CHGNet 0.3.0 (machine-learned potential) gives CoNiCu4Al4 [Cm] (at 3 GPa) a volume per atom of 13.0 Å3/atom. As measured, FeO (R-3m) has a volume of 10.05 Å³/atom (10 K, diffraction). rMS-RPBEl predicts that FeO [I4/mmm] (remark: not the ground state) has a volume per atom of 10.2 Å3/atom. Measurements on SiC (P3m1) find a volume of 10.34 Å³/atom (diffraction). PET-OMAD-S (machine-learned potential) predicts that 15R-SiC has a volume per atom of 10.4 Å3/atom. PBEsol predicts that VZr5C6 [C2/m] has a volume per atom of 12.1 Å3/atom.